Computed values

crystal, space group, case, functional, remark, result, experiment
YMn3Ta3Ge6, #183, -, PET-OMat-S (machine-learned potential), -, lowest optical phonon at the zone centre (negative if imaginary) 77.18 cm⁻¹, -
ordered Ge0.5Si0.5O2, #44, at 5 gigapascals, GGA-PBEsol, -, volume 16.3 Å³/atom, -
Ti3IrSi4, #6, -, GGA-PBEsol, -, density of states within about 0.2 eV of the Fermi level 0.563 states/eV per atom, -
PbZrS3, #62, -, GGA-PBE, -, volume 25.1 Å³/atom, volume = 23.63 Å³/atom (diffraction)
ordered Sc0.6Ga0.4N, #139, -, GGA-PBEsol, -, formation energy -1.31 eV/atom, -
Cd3SeTe2, #44, -, PET-MAD-S 1.6 (machine-learned potential), -, shear modulus (Hill average) 13.03 GPa; Young's modulus (Hill average) 35.28 GPa; Poisson's ratio (Hill average) 0.354; longitudinal speed of sound in a polycrystal 3.203 km/s; transverse speed of sound in a polycrystal 1.522 km/s; elastic Debye temperature 158.8 K, -
MnCoNi6, #166, at 16 gigapascals, GGA-PBEsol, -, net magnetic moment 0.90 μB/atom, -
SnSiC2, P-4m2, +0.8% biaxial strain in the (001) plane, GGA-PBE, -, lowest optical phonon at the zone centre (negative if imaginary) 231.4 cm⁻¹; mean electronic relative permittivity 8.639; long-wavelength refractive index (mean over directions) 2.939, -
Si6Ge3CSn2, #8, -0.75% (001) biaxial strain, r²SCAN, -, lattice constant a 16.87 Å; lattice constant b 3.868 Å; lattice constant c 7.850 Å; density 4.231 g/cm³; mean distance to the nearest neighbour 2.277 Å; shortest distance from Ge to its first shell of neighbours 2.052 Å, -
TiFeO3, R3c, -, rVV10+U, -, net magnetic moment 0.00 μB/atom, -
Sr2RuSnO6, #123, at 8 gigapascals, r²SCAN, not the ground state; doubtful, spin polarisation near the Fermi level -91.58 %; largest spin moment on one atom 1.441 μB, -
Al7N2P3As2, Cm, at 6 GPa, HSE06@PBE, -, calculated smallest direct gap 1.604 eV, -
WNb3, #166, -, PET-OMAD-S (machine-learned potential), -, volume 17.0 Å³/atom, -
CaZnCl4, -, "nanosheet, under an in-plane biaxial strain of +3%", WC, -, calculated smallest direct gap 3.987 eV, -
SbY3O6, R3, -, GGA-PBEsol, doubtful, mean electron effective mass 1.70 m_e, -
Ba2Mn2OSe2F2, #139, FM ordering, r²SCAN, -, largest spin moment on one atom 4.440 μB, -
24R-SiC, R3m, -, GFN1-xTB (tight binding), -, mean electron effective mass 0.60 m_e, "SiC (α, P63mc): electron mass = 0.6 m_e (averaged effective mass)"
rock-salt InSb, #225, uniaxially strained by -1% along [111], GGA-PBE, "doubtful: the k-mesh, or the interpolation on it, may be too coarse", density of states within about 0.2 eV of the Fermi level 0.613 states/eV per atom; mean Fermi velocity 10.02 10⁵ m/s, -
ordered InP0.5As0.25Sb0.25, #115, -1.5% (001) biaxial strain, PBE+D3(BJ), -, lowest optical phonon at the zone centre (negative if imaginary) 46.22 cm⁻¹, -
K3NaS2O8, P-3m1, "+2.4% biaxial strain in the (10-10) plane, other dimensions held", PBE0@PBE, -, calculated smallest direct gap 8.022 eV, -
TiW2NbCo8, #160, -, LDA, -, net magnetic moment 0.01 μB/atom, -
Zr3Mn2Ni6, Pmmn, -, GGA-PBE, -, formation energy -0.32 eV/atom, -
EuFe4Co5Ge4, I4/mcm, -, PBE+U, -, net magnetic moment 0.53 μB/atom, -
Ti3Co3SnSi2, #189, -, MACE-MPA-0 (machine-learned potential), -, shear modulus (Hill average) 68.13 GPa; Young's modulus (Hill average) 179.1 GPa; elastic constant C11 218.2 GPa; elastic constant C12 101.6 GPa; elastic constant C13 142.6 GPa; elastic constant C33 270.5 GPa, -
ZrSnTe4, #156, using the TiSnTe4 cell parameters, GGA-PBE, -, density of states within about 0.2 eV of the Fermi level 0.438 states/eV per atom, -
Hg3S2Se, #164, using the Pb3S2Se cell parameters, GGA-PBEsol, doubtful, density of states at the Fermi level 0.652 states/eV per atom, -
CoP3, Im-3, +0.75% biaxial strain in the (111) plane, GGA-PBE, doubtful, density of states within about 0.4 eV of the Fermi level 0.051 states/eV per atom, -
ZrNbN2, #156, -, GGA-PBE, doubtful: it includes the strain energy of another functional's geometry, formation energy -1.03 eV/atom, -
CoNi3GeSi3, #6, +1% (001) biaxial strain, MACE-MPA-0 (machine-learned potential), -, volume 12.5 Å³/atom, -
ordered Sr0.5Ca0.5TiO3, #121, -1.6% (001) biaxial strain, LDA, doubtful, hole mass (harmonic mean over directions) 1.061 m_e, -
Ba2LaAu3O6, P4/mmm, -, PW91, doubtful: it includes the strain energy of another functional's geometry, formation energy -1.52 eV/atom, -
CdI2-type MnI2, -, -, HSE, not the ground state, net magnetic moment 1.67 μB/atom, -